Calculated properties

formula  space group  functional  atomic volume [Å^3/atom]  lab value
monoclinic Cu₈In₇S₈SbSe₈  C2  r2SCANh  23.1  -
monoclinic Ca₃Pt₄Al₇ intermetallic  C2/m  DFT-r2SCAN  18.5  -
GdCu3Al2  Cmmm  DFT-r2SCAN  15.8  -
InSb3O6  R-3  r2SCAN+rVV10  16.2  -
Gd3ZnO  Pm-3m  DFT-r2SCAN  21.8  -
Sc6WO12  R-3  r2SCAN+rVV10  11.2  volume 11.66 Å³/atom (diffraction)
DyTl3  Pm-3m  DFT-r2SCAN  26.2  -
orthorhombic FeVO₄ (iron vanadium oxide)  Cmcm  r2SCAN+U  11.9  volume 11.86 Å³/atom (diffraction)
orthorhombic Sr₃NiZn₂ intermetallic  Pnma  DFT-r2SCAN  29.9  -
monoclinic Cu₂S₂SeSn  Cc  DFT-HSE06  21.4  -
monoclinic FeIn₇V₈O₂₈ (iron indium vanadium oxide)  C2  r2SCAN+U  13.2  -
tetragonal Zr₃Ge (zirconium germanide)  I-4  DFT-r2SCAN  21.2  -